Within rev-vdW-DF2, HfNCl (R3̄m) is found to have an average volume per atom of 16.9 Å³/atom. Within PET-MAD-S 1.6 (machine-learned potential), Ti3AlC2 (P63/mmc) is found to have an average volume per atom of 12.8 Å³/atom. Ba₂ZrMoO₆ (Fm3̄m) was studied in DFT (LDA), where its average volume per atom equals 13.4 Å³/atom. Within DFT-PBEsol, Ge₃SnS₂Te₂ (P4/mmm) (at a pressure of 1.5 GPa) is found to have an average volume per atom of 23.6 Å³/atom. rock-salt PbSe (+1% isotropic strain within the (001) plane) was studied in DFT-r2SCAN, where its average volume per atom equals 29.9 Å³/atom. As measured, unstrained PbSe (Fm-3m) has a volume of 28.71 Å³/atom (diffraction). Sr₃EuSi₈ (R32) was studied in DFT-r2SCAN, where its average volume per atom equals 23.0 Å³/atom. Mg₂TiGeO₆ (R3) (at a pressure of 5 GPa) was studied in DFT-r2SCAN, where its average volume per atom equals 9.7 Å³/atom. Within SevenNet-l3i5 (machine-learned potential), Hf₄VCN₄ (R3m) is found to have an average volume per atom of 11.3 Å³/atom. zinc-blende HgSe (F-43m) was studied in DFT-r2SCAN, where its average volume per atom equals 29.7 Å³/atom. In experiments on it, the volume is 28.07 Å³/atom (diffraction). Within PET-OMAD-S (machine-learned potential), GeSi₂ (Imm2) is found to have an average volume per atom of 20.8 Å³/atom. MnTe (P6₃/mmc) (at a pressure of 2 GPa) was studied in DFT-PBEsol, where its average volume per atom equals 20.5 Å³/atom. In experiments on MnTe (P63/mmc) at ambient pressure, the volume is 25.08 Å³/atom (diffraction). Within DFT-r2SCAN, MgCdZnO₃ (P3m1) is found to have an average volume per atom of 10.7 Å³/atom. Within DFT-PBE, Ni₂Co₃AgAl₆ (P3̄m1) is found to have an average volume per atom of 12.6 Å³/atom. ZnSiO3 (Ibam) (+1% uniaxial strain along [010]) was studied in DFT-PBEsol, where its average volume per atom equals 14.1 Å³/atom. When unstrained ZnSiO3 (C2/c) is measured, the volume is 11.05 Å³/atom (diffraction). SrMg₂Bi₂ (P3̄m1) was studied in DFT (LDA), where its average volume per atom equals 30.4 Å³/atom. Within MACE-MPA-0 (machine-learned potential), VGa₂ (P6₄22) is found to have an average volume per atom of 15.0 Å³/atom. Cs₂AuTlI₆ (P4/mmm) (at a pressure of 2 GPa) was studied in PET-OMAD-S (machine-learned potential), where its average volume per atom equals 38.1 Å³/atom. AuCuSn₂ (P3̄1m) (+1.2% [11̄00] uniaxial strain) was studied in PET-OMat-S (machine-learned potential), where its average volume per atom equals 21.9 Å³/atom. CuSnO₂ (P4mm) was studied in DFT (LDA) (remark: doubtful: it relaxed to a cell whose proportions differ from the given one's by over 8%), where its average volume per atom equals 13.6 Å³/atom. MgZn₃O₄ (P3m1) was studied in rigid-ion Morse (force field), where its average volume per atom equals 11.7 Å³/atom. In4TeSeS2 (Pm) was studied in DFT-PBEsol, where its average volume per atom equals 25.9 Å³/atom. Within DFT-r2SCAN, ScAl3O6 (R3) (+1.2% uniaxial strain along [0001]) is found to have an average volume per atom of 9.3 Å³/atom. Within PET-OMat-S (machine-learned potential), CdHgS₂ (P4̄m2) is found to have an average volume per atom of 26.6 Å³/atom. Ti4SSe4Te3 (Pm) was studied in rVV10, where its average volume per atom equals 24.2 Å³/atom. Within PET-OMat-S (machine-learned potential), CuMn2BiSe4 (Cm) (-1% uniaxial strain along [010]) is found to have an average volume per atom of 26.7 Å³/atom. Within PBE+D3(BJ), B₂NP (P6̄m2) (at a pressure of 3 GPa) is found to have an average volume per atom of 11.2 Å³/atom. Sb₂Se₂Te (R3̄m) (+3% isotropic strain within the (0001) plane) was studied in PBE+D3(BJ), where its average volume per atom equals 28.6 Å³/atom. Experiment gives unstrained Sb2Se2Te (R3m) a volume of 28.79 Å³/atom (diffraction). Within DFT-PBE, CuZnO₂ (Pmc2₁) is found to have an average volume per atom of 12.2 Å³/atom. Within MACE-MPA-0 (machine-learned potential), CuSbSe2 (R3m) (at 2 GPa) is found to have an average volume per atom of 25.6 Å³/atom. Within PBE+U, Rb2NiGe2O6 (C2221) is found to have an average volume per atom of 17.1 Å³/atom. Within Tersoff (force field), GeSi3 (C2/m) (at 2 GPa) is found to have an average volume per atom of 20.2 Å³/atom. Within DFT (LDA), 3R-AgInO₂ is found to have an average volume per atom of 14.1 Å³/atom. When AgInO2 (R-3m) is measured, the volume is 14.63 Å³/atom (diffraction).